Compound  Space group  Case  experiment  Functional  Calculated band gap [eV]
SrLaN4  No. 5  -  -  LDA  0.00
calcite (calcium carbonate)  -  +1.5% biaxial strain in the (10-10) plane  -  LDA  4.86
chromium diselenide (CrSe2)  No. 166  -  CrSe2 (1H (trigonal prismatic) monolayer, P63/mmc): band gap = 0.75 eV (monolayer, film, nanostructure, scanning tunneling spectroscopy)  PBEsol+DMFT  0.00
B19 titanium nickelide  No. 51  -  TiNi (phase not stated): band gap = 0 eV (metallic, no gap)  r2SCAN+rVV10  0.00
K2NaH2F  Cm  -  -  GW (G0W0@r2SCAN)  6.17
Pt2AgAu  No. 10  +2% biaxial strain in the (001) plane  -  HISS  0.00
HfZrGe2  No. 166  -  -  HSE06  0.00
Hf2RhAu3  No. 99  -1% uniaxial strain along [110]  -  HSE06  0.00